{"formula": "triclinic C20H16Br2", "sg": "P-1", "case": "(001)-plane biaxial strain: +1.5%", "measured": "unstrained C20H16Br2 (P-1): volume 10.60 Å³/atom (133 K, diffraction)", "xc": "HSE06+D3", "atomic volume [Å³/atom]": 11}
{"formula": "trigonal Ta3Nb2CrC6", "sg": "P3m1", "xc": "r2SCAN", "DOS near EF (about ±0.4 eV) [states/eV per atom]": 0.305, "spin polarization P close to the Fermi level [%]": -1.61, "largest local spin magnetic moment μ_spin [μ_B]": 2.177}
{"formula": "cubic ZrB12", "sg": "Fm-3m", "case": "(111)-plane biaxial strain: +2.4%", "xc": "r2SCAN", "lowest optical-branch frequency at the BZ center (negative for an imaginary mode) [cm⁻¹]": 170.2}
{"formula": "tetragonal Mg4YSe5", "sg": "I4/mmm", "xc": "HSE06", "theoretical energy band gap [eV]": 0.0}
{"formula": "tetragonal Pt3Ge", "sg": "I4/mcm", "case": "external pressure of 9 GPa", "xc": "r2SCAN", "remark": "doubtful: the average over energy may be far from the value at the Fermi level itself, and can even change the other way", "DOS near EF (about ±0.4 eV) [states/eV per atom]": 0.332}
{"formula": "orthorhombic Mn2Co3Ga", "sg": "Cmmm", "xc": "PBEsol", "magnetization M [Bohr magnetons per atom]": 1.3}
{"formula": "Nb15Co", "sg": "Cmmm", "xc": "SevenNet-0 (machine-learned potential)", "heat of formation [eV atom⁻¹]": 0.0}
{"formula": "orthorhombic Sr2LiAgP2", "sg": "Pmm2", "xc": "HSE06", "heat of formation [eV atom⁻¹]": -0.9}